We ran GGA-PBEsol on intermetallic Zr3RuZn2 [I4/mmm] (ordering with I4/mmm symmetry, 67% of pairs unlike) and found that its atomic volume is 17.6 Å^3/atom.
We ran r²SCAN on NaMgSbI6 [P312] and found that its atomic volume is 39.3 Å^3/atom.
When HfPd9Si2 (hafnium palladium silicide) [P4/mmm] is calculated with LDA, the atomic volume is 14.1 Å^3/atom.
We ran r²SCAN on intermetallic Rh4Ir [R-3m] and found that its atomic volume is 13.8 Å^3/atom.
We ran r2SCAN+rVV10 on C4H5BrN2O [P-1] (at 4 GPa) and found that its atomic volume is 9.0 Å^3/atom. Experiment gives C4H5BrN2O (P-1) at ambient pressure a volume of 11.53 Å³/atom (293 K, diffraction).
We ran HSE on intermetallic Mg2RuCu [P4/mmm] and found that its atomic volume is 14.9 Å^3/atom.
We ran PET-MAD-S 1.6 (machine-learned potential) on intermetallic HfZrPt12In2 [I4/mmm] (biaxially strained by +3% in the (110) plane) and found that its atomic volume is 16.7 Å^3/atom.
We ran SevenNet-l3i5 (machine-learned potential) on NpIr2Ge2 [I4/mmm] and found that its atomic volume is 18.1 Å^3/atom.